Calculated properties

- 1T-VSeS, (1,1) superlattice: r²SCAN+D3(BJ) atomic volume 18.3 Å³ per atom
- tetragonal ordered NdCd₀.₅Hg₀.₅ (space group P4/mmm, tetragonal), (1,1) superlattice: SevenNet-0 (machine-learned potential) atomic volume 28.8 Å³ per atom
- MoIr2Co (space group Ama2): DFT-r2SCAN atomic volume 13.7 Å³ per atom
- orthorhombic ordered Sc₀.₅Ga₀.₅N (space group Pmc2₁, orthorhombic): DFT-PBEsol atomic volume 12.7 Å³ per atom
- rhombohedral Nb₂Cd₃Ir₃ (space group R3̄m, rhombohedral), (2,2) superlattice: DFT-PBEsol atomic volume 16.5 Å³ per atom
- orthorhombic YNiPtB₂C (space group Cmme, orthorhombic), (1,1) superlattice: DFT-r2SCAN atomic volume 11.8 Å³ per atom
- B2 IrAl: SCAN atomic volume 13.1 Å³ per atom
- monoclinic HfZrTi₂Se₂Te₆ (space group Pm, monoclinic), (1,1) superlattice: r²SCAN+D3(BJ) atomic volume 27.7 Å³ per atom
- tetragonal ordered MnAl₀.₅In₀.₅ (space group P4/mmm, tetragonal): DFT-PBEsol atomic volume 14.6 Å³ per atom
- rhombohedral Cs₂BiSbS₄ (space group R3m, rhombohedral), (2,2) superlattice: PET-OMAD-S (machine-learned potential) atomic volume 28.9 Å³ per atom
- monoclinic IrFe₂Co₂Ni (space group P2₁, monoclinic), (2,2) superlattice: PET-OMat-S (machine-learned potential) atomic volume 11.8 Å³ per atom
- OsRuAl4 (space group Pmc21), 1 + 1 superlattice: PET-MAD-S 1.6 (machine-learned potential) atomic volume 13.9 Å³ per atom
- zinc blende mercury sulfide: SG4 atomic volume 25.5 Å³ per atom; vs experiment: volume = 25.05 Å³/atom (diffraction)
- CsTlNiSe2 (space group Imm2): r²SCAN+rVV10 atomic volume 28.2 Å³ per atom
- PdPt2NiSi2 (space group P3m1): DFT-PBEsol atomic volume 14.0 Å³ per atom
- trigonal Co₄PdPtNi₆ (space group P3m1, trigonal), (1,1) superlattice: PET-OMat-S (machine-learned potential) atomic volume 11.8 Å³ per atom